crystal	symmetry	system	method	volume [Å³/atom]	experimental value
C18H16N2O4	P-1	biaxially strained by -2% in the (100) plane	r²SCAN+D3(BJ)	9.0	unstrained C18H16N2O4 (P-1): volume 9.92 Å³/atom (293 K, diffraction)
Ni2Si (dinickel silicide)	Pnma	[010] axis strained uniaxially by +2%	r²SCAN	10.7	unstrained Ni2Si (Pnma): volume 10.87 Å³/atom (diffraction)